Calculated properties

TiHf$_2$NbO$_8$ (C222, #21) was studied in PBEsol (remark: doubtful), where its average volume per atom equals 13.1 Å^3/atom.
When unstrained La4Ti3O12 (R-3) is measured, the volume is 12.33 Å³/atom (diffraction). La$_4$Ti$_3$O$_{12}$ (R$\bar{3}$, #148) (biaxial ε$_∥$ = -1%, (11$\bar{2}$0) plane) was studied in PBEsol, where its average volume per atom equals 11.9 Å^3/atom.
Within mBEEF, Pt3AgIn2 (P4/mmm) is found to have an average volume per atom of 16.7 Å^3/atom.
In$_4$Sn$_4$Bi$_3$Sb (P$\bar{4}$3m, #215) (P = 1 GPa) was studied in PET-OMat-S (machine-learned potential), where its average volume per atom equals 33.7 Å^3/atom.